DFT results

| Compound | Symmetry | Method | Volume [Å³ per atom] | lab value |
|---|---|---|---|---|
| chalcopyrite AgGaS2 | - | PET-MAD-S 1.6+D3(BJ) (machine-learned potential) | 21 | volume 21.30 Å³/atom (diffraction) |
| hexagonal YNi3Rh2 | P6/mmm, hexagonal | DFT (PBEsol) | 14 | - |
| hexagonal Ti3Co3SiGe2 | P-6, hexagonal | DFT (PBEsol) | 13 | - |
| A15 Nb3Ge | Pm-3n | DFT (PBE) | 17 | volume 17.25 Å³/atom (diffraction) |
| InGaSc2O6 | R3 | SevenNet-l3i5 (machine-learned potential) | 12 | - |
| monoclinic Cd3InGaSnO8 | Cm, monoclinic | MACE-MPA-0 (machine-learned potential) | 14 | - |
| monoclinic Al4P2SbAs | Pm, monoclinic | PET-MAD-S 1.6 (machine-learned potential) | 23 | - |
| orthorhombic LaAlO3 | Imma, orthorhombic | r2SCAN+D3(BJ) | 11 | LaAlO3 (Pm-3m): volume 11.08 Å³/atom (diffraction) |
| tetragonal Zr2N | P4_2/mnm, tetragonal | DFT (r2SCAN) | 16 | - |
| cubic MnFeRh2 | Fm-3m, cubic | PET-OMat-S (machine-learned potential) | 14 | - |
| MgSn3O4 | Amm2 | rVV10 | 18 | - |
| hexagonal Ag2BC | P-6m2, hexagonal | DFT (r2SCAN) | 13 | - |
| CsKCl2 | P4/mmm | DFT (PBE) | 33 | - |
| trigonal InGaAlP3 | P3m1, trigonal | DFT (PBEsol) | 22 | - |
| monoclinic InAlPAs | Cc, monoclinic | SevenNet-l3i5+D3(BJ) (machine-learned potential) | 24 | - |
| monoclinic W2MoGeSi5 | Cm, monoclinic | DFT (r2SCAN) | 14 | - |
| monoclinic In4BP5 | Cm, monoclinic | DFT (r2SCAN) | 22 | - |
| In3GaAl4N8 | P1 | DFT (PBE) | 13 | - |
| cubic Ca2OsH6 | Fm-3m, cubic | DFT (PBEsol) | 10 | - |
| Si2GeN4 | P21/m | DFT (r2SCAN) | 11 | - |
| orthorhombic Na2AgAuTeSe | Pmm2, orthorhombic | DFT (PBEsol) | 23 | - |
| MgZnSi2O6 | Cm | DFT (PBE) | 11 | - |
| cubic Y4BiSb3 | Pm-3m, cubic | MACE-MPA-0 (machine-learned potential) | 31 | - |
| monoclinic Ag | C2/m, monoclinic | DFT (PBE) | 18 | Ag (Fm-3m): volume 16.87 Å³/atom (diffraction) |